DFT results

At the r2SCAN+rVV10 level, CuAu-ordered Ga0.5Al0.5As (P-4m2, #115) shows an E_f of -0.52 eV/atom.
At the r²SCAN level, the (21-31) surface of HfTa3O6 (R-3) shows a surface energy σ of 1.38 J m⁻².
At the r2SCAN, from the Fermi surface level, Mo2MnB2 (P4/mbm, #127) shows a mean intraband plasma frequency of 3.23 eV.
According to r2SCAN+U, WSiO4 (Cc, #9) has an E_f of -2.38 eV/atom.
According to r²SCAN, Sc6Zr2N7 (Fm-3m, #225) has a line resistivity at 8 nm linewidth and 300 K (square cross-section, r2SCAN) of 36.7 μΩ cm.
According to r2SCAN, for the best-conducting or the mean polarisation, Sc2Hf5N8 (I4/mmm, #139) has a first plasmon energy Ep (best-conducting or mean polarisation) of 1.80 eV.
According to r²SCAN, MgZr2N3 (Immm, #71) has a lowest principal plasma energy of 4.22 eV, an intermediate principal plasma energy normalized to the largest of 0.88, a solar absorptivity of a planar surface of 49 %, a luminous transmittance in daylight (200 nm film) of 3 %, a LSPR quality factor −ε′/ε″ (λ = 555 nm) of 0.00 and an optical reflectivity at a wavelength of 555 nm of 15 %.
Experiment gives TeO2 (P41212) a thermal conductivity of 3 W/(m K) (paratellurite, single crystal). At the Boltzmann equation in the hybrid HSE06 level, α-TeO2 shows a coherence fraction κC/κL at 300 K (HSE06, BTE) of 10.00 %, a max-to-min anisotropy ratio of the phonon thermal conductivity at 300 K from HSE06 BTE calculations of 1.05, a κL along the lowest-κ direction at 300 K (HSE06, BTE) of 3.11 W/m·K, an average phonon linewidth as a percentage of frequency at 300 K from a BTE calculation at the HSE06 level of 3.20 % and a Tr(κph)/3 at 300 K at the HSE06 level of 3.2 W/m·K.
In experiments on GaSb (F-43m), the thermal conductivity is 0.35 W/(cm K) (zincblende, 300 K). According to r2SCAN+rVV10, GaSb (temperature: 300) has a r2SCAN BTE lattice thermal conductivity along c at 300 K of 37.53 W/m·K.
At the r²SCAN level, Li13Cr3Mn2Si10HF10 (P4mm, #99) shows a bulk elastic modulus of 94 GPa.
At the r²SCAN level, Gd2SbO2 (Cmce) shows a theoretical band gap Eg of 0.47 eV.
According to r²SCAN, the (021) surface of Bi14O20(SO4) (Cm, #8) has a surface energy σ of 0.26 J m⁻².
At the r²SCAN level, the (001) LiAg6Au surface (P4/mmm, #123) shows a surface energy σ of 0.93 J m⁻².
At the Boltzmann equation in r2SCAN+U, with Mg's mass set to 58.7 level, MgNiO2 (R-3m, #166) (temperature: 300, mass of: Mg, mass: 58.7) (remark: without scattering by spins) shows a r2SCAN+U phonon thermal conductivity in the b direction at 300 K from the Boltzmann transport equation with one element's atomic mass changed of 25.20 W/m·K and a κph ∥ c (300 K, phonon BTE, r2SCAN+U, mass of one atomic species changed) of 26.22 W/m·K.
At the PBEsol level, the (110) YInSn2 surface (P4/mmm, #123) shows a work function of 4.03 eV.
According to r2SCAN+rVV10, In4As3Te (I-42m) has a theoretical band gap Eg of 0.00 eV.
According to r2SCAN, with independent particles, Re3ON (P-3m1, #164) has an Im(ñ) of the film at 365 nm of 2.20 and an optical constant n of the film at a wavelength of 365 nm of 3.95.
According to r²SCAN, CaB2O4 (P21/c) has a total magnetic moment per atom of 0.00 μ_B/atom.
As measured, LiBO2 (P21/c) has a volume of 9.26 Å³/atom (diffraction). At the r2SCAN+rVV10 level, LiBO2 (Pnma, #62) shows a volume per atom of 9.4 Å^3/atom.
According to r²SCAN, Cs3TaNb2O6F6 (Pc, #7) has a volume per atom of 16.9 Å^3/atom.
According to rev-vdW-DF2, InGe2Te4 (R-3m, #166) has a theoretical band gap Eg of 0.00 eV.
At the r²SCAN level, the (001) Cu5HgSn2Te4Se4 surface (P2, #3) shows a surface energy σ of 0.36 J m⁻².
At the r²SCAN level, LiPd2Te (Fm-3m) shows a total magnetic moment per atom of 0.00 μ_B/atom.
According to r²SCAN, Na3(CN2)(N3) (Pm-3m) (remark: without LO-TO splitting) has a maximum zone-center phonon frequency (no LO-TO splitting) of 2111 cm⁻¹.